* CsTiSeS2 (space group P-1), (100) surface, 10.8 Å film: GGA-PBEsol surface formation energy 0.32 J/m^2
* hexagonal CaZnSi (space group P6$_3$/mmc), Sn dopant on a Si site (Sn$_\text{Si}$), 25% Sn: PBEsol+D3 DOS near E$_F$ (about ±0.4 eV) 0.295 states/eV per atom
* (100) orthorhombic Ag$_4$Al$_3$ surface (space group Immm), 4.6 Å film: r²SCAN vacuum work function 4.38 eV
* Zr5GaSn3 (space group P63/mcm), Ti substituting for Zr (8-fold site), 1 in 20: r²SCAN unit cell dimension a 8.680 Å, lattice parameter c 5.870 Å, average bond length at the dopant site (8 nearest neighbors) 2.987 Å, volume change per atom -0.732 %
* GaAlIn3BP6 (space group Cm, monoclinic): AK13 calculated electronic band gap 1.17 eV
* triclinic Cd$_{10}$SSe$_5$Te$_4$ (space group P1), I dopant on a Te site (I$_\text{Te}$) (site 1 of 4), 1 in 8: HSE06 (remark: doubtful: it includes the strain energy of another functional's geometry) substitutional energy 0.68 eV
* tetragonal Nb$_2$CrPt$_9$ (space group P4/mmm), neutral Pt vacancy (V$_\text{Pt}$) (site 3 of 4), 24-atom cell, from the pure elements: r²SCAN E$_{form}$ 1.92 eV
* monoclinic PbSe (space group C2/m): LDA volume per atom 28.9 Å^3/atom; vs experiment: PbSe (Fm-3m): volume = 28.71 Å³/atom (diffraction)
* tetragonal In$_4$AlSb$_5$ (space group I-4), Ti dopant on an Al site (Ti$_\text{Al}$), 1 in 4: r2SCAN+D3(BJ)-ATM (remark: doubtful) calculated largest E$_g$ near the Fermi energy 0.460 eV, calculated HOMO-LUMO gap 0.460 eV
* orthorhombic YCuMnTe$_3$ (space group Cmcm), freestanding sheet, 1 layer: LDA (remark: doubtful: it includes the strain energy of another functional's geometry) E$_{form}$ -0.50 eV atom⁻¹
* triclinic Th$_2$Pb$_2$IBr$_{11}$ (space group P1): r²SCAN E$_{form}$ -1.72 eV atom⁻¹
* tetragonal BaCaSb (space group P4/nmm), neutral Ba-on-Ca antisite (Ba$_\text{Ca}$), 24-atom cell: optB88-vdW DOS near E$_F$ (about ±0.4 eV) 1.152 states/eV per atom
* LaYGaAl (space group F-43m), neutral La-on-Y antisite, 32-atom cell, from the pure elements: LDA (remark: doubtful: it includes the strain energy of another functional's geometry) E$_{form}$ 0.15 eV
* monoclinic HgZn$_2$Te$_3$ (space group Cc): r2SCAN+SOC (remark: doubtful: it includes the strain energy of another functional's geometry) E$_{form}$ -0.44 eV atom⁻¹
* MgZnSiO4 (space group C2/m): HSE06 calculated largest E$_g$ near the Fermi energy 5.208 eV, calculated HOMO-LUMO gap 5.208 eV
* Pd4SnPb (space group Pmn21): WC DOS near E$_F$ (about ±0.4 eV) 0.401 states/eV per atom